Calculated properties

With SevenNet-l3i5 (machine-learned potential), we obtain for RbAsCl3F (P1) (biaxial ε∥ = -3%, (001) plane) (remark: doubtful: it relaxed to a cell whose proportions differ from the given one's by over 8%) a V/N of 30.5 A^3/atom.
Calculations on K2PdF3Cl (Amm2) with HSE yield a V/N of 20.8 A^3/atom.
Calculations on 3R-CuAlO2 with MACE-MPA-0 (machine-learned potential) yield a V/N of 10.3 A^3/atom. Experiment gives it a volume of 10.04 Å³/atom (diffraction).
With optB86b-vdW, we obtain for SbAsN2O2 (P1) a V/N of 17.1 A^3/atom.
With r²SCAN, we obtain for ordered Ta0.5Nb0.5W3 (P4/mmm) a V/N of 16.3 A^3/atom.
With r²SCAN, we obtain for GaAl3N2P2 (Pm) a V/N of 14.9 A^3/atom.
Calculations on ZnMoN2 (P6_3/mmc) (biaxial ε∥ = -1.5%, (10-10) plane) with GGA-PBEsol yield a V/N of 9.5 A^3/atom.
With DFT-LDA, we obtain for NbW3S8 (R-3m) a V/N of 17.1 A^3/atom.
Calculations on CdRh2In (Fm-3m) with GGA-PBEsol yield a V/N of 16.0 A^3/atom.
With MACE-MPA-0 (machine-learned potential), we obtain for ordered Cd0.25Hg0.5Zn0.25S (Amm2) a V/N of 25.0 A^3/atom.
With GGA-PBEsol, we obtain for cubic SrCl2 (biaxial ε∥ = +2.4%, (111) plane) a V/N of 28.1 A^3/atom. Experimentally, unstrained SrCl2 (Fm-3m) has a volume of 28.23 Å³/atom (diffraction).
Calculations on SrRu2Si2 (I4/mmm) with GGA-PBEsol (remark: doubtful: it relaxed to a cell whose proportions differ from the given one's by over 8%) yield a V/N of 17.7 A^3/atom.
Calculations on LaSeO3F (P2_1/m) with HISS yield a V/N of 19.5 A^3/atom.
Calculations on TiAl3 (P6_3/mmc) with GGA-PBEsol yield a V/N of 15.5 A^3/atom.
With r²SCAN, we obtain for K2NaP (F-43m) a V/N of 26.8 A^3/atom.
With GGA-PBEsol, we obtain for ordered Hg0.5Zn0.5Se0.5S0.5 (Cc) (+1.2% axial strain in the [010] direction) a V/N of 23.7 A^3/atom.
Calculations on GaAl2N3 (I-4m2) (at 3 GPa) with PET-OMat-S (machine-learned potential) yield a V/N of 10.8 A^3/atom.
Calculations on TiNbGe (Pmmn) with GGA-PBEsol yield a V/N of 16.6 A^3/atom.
Calculations on Rb2TaF4 (Fmmm) with HSE yield a V/N of 19.2 A^3/atom.
With BLYP, we obtain for TlBiTe2 (R3m) a V/N of 41.1 A^3/atom.
With HSE03, we obtain for Ga3Ge (Fm-3m) a V/N of 18.7 A^3/atom.
Calculations on zircon-type ZrSiO4 (biaxial ε∥ = +1.5%, (110) plane) with r²SCAN yield a V/N of 11.1 A^3/atom. When unstrained ZrSiO4 (I41/amd) is measured, the volume is 10.88 Å³/atom (diffraction).
With r2SCAN+D3(BJ)-ATM, we obtain for YScGe2O7 (C2) (biaxial ε∥ = -2.4%, (001) plane) a V/N of 12.7 A^3/atom.
Calculations on ordered CaGeTe1.5Se0.5 (Pm) with GGA-PBEsol yield a V/N of 27.5 A^3/atom.